First-principles data

At the MGGAC level, Ni4FeGa5 (space group P4/mmm) shows a density of states within about 0.2 eV of the Fermi level of 0.394 states/eV per atom.
At the rev-vdW-DF2 level, W2SSe3 (space group Imm2) shows a volume of 20.0 Å³/atom.
At the r2SCAN+D3(BJ) level, Ag2IrBr6 (space group R-3) shows an energy of formation of -0.56 eV/atom.
At the HISS level, La3CuZrS7 (space group P63) (-1.2% biaxial strain in the (10-10) plane) shows a theoretical smallest direct gap of 3.265 eV and a hole mass (harmonic mean over directions) of 1.104 m_e.
At the SevenNet-l3i5 (machine-learned potential) level, Ti3Ga5 (space group Pmmm) shows an energy of formation of -0.45 eV/atom.
At the revTPSS level, Ti3Nb3Pt2 (space group R32) shows a reflectance at 589 nm of 70.91 %, a refractive index at 589 nm of 3.033, an extinction coefficient at 589 nm of 5.044, a refractive index at 193 nm of 1.187 and an extinction coefficient at 193 nm of 2.584.
At the PET-OMat-S (machine-learned potential) level, MoWCr10 (space group P-1) (remark: without LO-TO splitting) shows a top optical phonon of 336 cm-1.
At the SevenNet-0+D3(BJ) (machine-learned potential) level, TeI4 (space group I41/amd) (+2.4% biaxial strain in the (001) plane) shows a volume of 41.7 Å³/atom.
At the r2SCAN+D3(BJ) level, NbW3S3Se5 (space group P3m1) shows a density of states within about 0.4 eV of the Fermi level of 0.244 states/eV per atom.
At the HSE06 hybrid DFT level, SrHOCl (space group P63mc) (+0.75% biaxial strain parallel to (11-20)) shows a volume of 19.0 Å³/atom.
At the vdW-DF-C09 level, HgB4O7 (space group Cmcm) (remark: doubtful: it includes the strain energy of another functional's geometry) shows an energy of formation of -2.29 eV/atom.
At the r2SCAN meta-GGA level, Ga2Al6P6BiSb (space group Cm) shows a lattice constant a of 27.30 Å, a lattice constant b of 3.984 Å, a lattice constant c of 6.902 Å, a density of 3.740 g/cm³, a mean distance to the nearest neighbour of 2.408 Å and a β of the conventional cell of 104.6 °.
At the PET-OMat-S (machine-learned potential) level, HfMn2Zn3 (space group P4/mmm) (remark: not the ground state) shows an elastic constant C44 of 83.74 GPa and a Poisson's ratio (Hill average) of 0.365.
At the HSE06 hybrid DFT level, Sr2HfPbSe6 (space group P4mm) shows a density of states within about 0.2 eV of the Fermi level of 0.308 states/eV per atom.
At the DFT-LDA level, SrAuO2 (space group C2/m) shows a theoretical smallest direct gap of 1.752 eV.
According to HSE06 hybrid DFT, PdFeOTe (space group Pmmn) (spins parallel) has a largest spin moment on one atom of 3.824 μB.
According to r2SCAN meta-GGA, Ga6P2AsSb3 (space group P3m1) has a bulk modulus of 63 GPa.
According to r2SCAN meta-GGA, NbVO5 (space group Cc) (+3% [010] uniaxial strain, lateral dimensions fixed) has a mean electron mass of 1.92 m_e.
At the r2SCAN meta-GGA level, Ag2CdGeS3Te (space group P1) shows a mean electron mass of 0.13 m_e.
At the DFT (PBEsol) level, PuGa (space group I4/mmm) (+0.75% [110] uniaxial strain) shows a mean transverse strain of -0.198 %.
At the DFT (PBEsol) level, CaCo3CuB (space group P6/mmm) (+1.5% biaxial strain parallel to (0001)) shows a volume of 12.4 Å³/atom.
At the r2SCAN meta-GGA level, Ag10AlCd (space group C2/m) (-2.25% biaxial strain in the (010) plane) (remark: doubtful) shows an energy relative to the unstrained cell of 8.182 meV/atom.
At the BEEF-vdW level, NbNi2 (space group P63/mmc) (remark: doubtful: it includes the strain energy of another functional's geometry) shows an energy of formation of -0.17 eV/atom.
Experiment gives unstrained PbO2 (P42/mnm) a volume of 13.88 Å³/atom (diffraction). At the DFT (PBEsol) level, pyrite-type PbO2 (+1.5% [001] uniaxial strain) shows a volume of 13.0 Å³/atom.